Calculated properties

Formula & Space group & System & Theory & Remark & Result & experiment \\
\hline
Co$_{2}$Ge & Pnma, #62 & - & GGA-PBEsol & - & density of states N(E) averaged over approximately E$_{F}$ ± 0.4 eV 1.063 states/eV per atom; DOS spin polarization near E$_{F}$ -17.15 %; maximum local spin moment 0.528 μB & - \\
KYS$_{2}$ & R$\bar{3}$m, #166 & +3% (0001) biaxial strain & PET-OMat-S (machine-learned potential) & - & E(ε) − E(0) 14.14 meV/atom; average in-plane stress (σ$_{xx}$ + σ$_{yy}$)/2 (tensile > 0) 2.774 GPa & - \\
D022 VNi$_{3}$ & - & - & GGA-PBE & - & density of states N(E) averaged over approximately E$_{F}$ ± 0.2 eV 0.671 states/eV per atom; mean magnitude of the group velocity on the Fermi surface 2.728 10⁵ m/s & - \\
LiAlF$_{4}$ & R$\bar{3}$m, #166 & - & GGA-PBE & - & hole effective mass (harmonic mean over directions) 2.453 m0 & - \\
MgZn4O5 & I-4m2 & -4.5% biaxial strain in the (100) plane & GGA-PBE & - & calculated smallest direct gap 0.996 eV & Zn0.8Mg0.2O (alloy, Fm-3m): smallest direct gap = 4.73 eV (film, abstract says band gap) \\
CrSe2 & P63/mmc & -1% biaxial strain in the (0001) plane & rev-vdW-DF2 & without LO-TO splitting & highest optical phonon frequency at Γ 397 1/cm & - \\
CoAgAl & I4mm & +1.6% uniaxial strain along [001], other dimensions held & r²SCAN & doubtful & density of states N(E) averaged over approximately E$_{F}$ ± 0.2 eV 0.458 states/eV per atom & - \\
cubic SrHfO$_{3}$ & - & P = 2 GPa & rSCAN & - & electron effective mass m* 0.48 m0 & - \\
ScCu$_{2}$ & I4/mmm, #139 & - & GGA-PBEsol & - & frequency of the lowest Γ-point optical mode (negative values denote imaginary frequencies) 164.4 1/cm & - \\
Au$_{2}$CdGeO$_{4}$ & P$\bar{3}$m1, #164 & at the lattice parameters of Ag$_{2}$CdGeO$_{4}$ & PBE+D3(BJ) & - & mean distance to the closest neighbouring atom 2.196 Å & - \\
InAlAsSb & P$\bar{4}$m2, #115 & - & GGA-PBEsol & - & V/N 29 Å³/atom & - \\
cubic Si$_{3}$N$_{4}$ & - & - & GGA-PBEsol & - & calculated electronic band gap 3.3 eV & band gap = 5.05 eV (γ, spinel, direct) \\
FePt2Ni4 & R-3m & - & EAM (force field) & - & V/N 12 Å³/atom & - \\
HfZrO4 & I-4m2 & - & HSE06@PBE & - & calculated electronic band gap 6.0 eV & - \\
WMoO$_{6}$ & - & 2D form, -2.4% uniaxial strain along the shortest lattice vector & GGA-PBEsol & doubtful & EA 6.8 eV & - \\
Sc$_{2}$Ge$_{2}$Te$_{5}$ & P$\bar{3}$m1, #164 & - & rVV10 & - & V/N 30 Å³/atom & - \\
CaSeO$_{4}$ & F$\bar{4}$3m, #216 & - & GGA-PBE & doubtful & hole effective mass (harmonic mean over directions) 1.905 m0 & - \\
CuAlTi$_{2}$O$_{6}$ & R3, #146 & - & GGA-PBEsol & - & V/N 10 Å³/atom & - \\
HfTiS$_{2}$Se$_{2}$ & - & 2D form, +1% uniaxial strain along the shortest lattice vector & r²SCAN & - & ionization energy 5.9 eV & - \\
PtReS$_{4}$ & P2/m, #10 & - & optB88-vdW & - & V/N 19 Å³/atom & - \\
InGa$_{2}$AlSb$_{4}$ & Cm, #8 & - & mBJ & - & hole effective mass (harmonic mean over directions) 0.126 m0 & - \\
BaCoF4 & Cmc21 & +1% biaxial strain in the (001) plane & r²SCAN & - & maximum local spin moment 2.768 μB; E(ε) − E(0) 0.602 meV/atom; average in-plane stress (σ$_{xx}$ + σ$_{yy}$)/2 (tensile > 0) 0.892 GPa & unstrained BaCoF4 (Cmc21): ordered moment = 3.4 μB (for Co, 4.7 K) \\
zinc blende CdS & F$\bar{4}$3m, #216 & (001) biaxial strain, ε$_{∥}$ = -1.5%, ε$_{⊥}$ = 0 & HSE & - & calculated smallest direct gap 1.896 eV & unstrained CdS (zincblende, F-43m): band gap = 2.4 eV (300 K, direct) \\
HfS$_{2}$ & - & 2D form & GGA-PBEsol & - & ionization energy 6.2 eV & - \\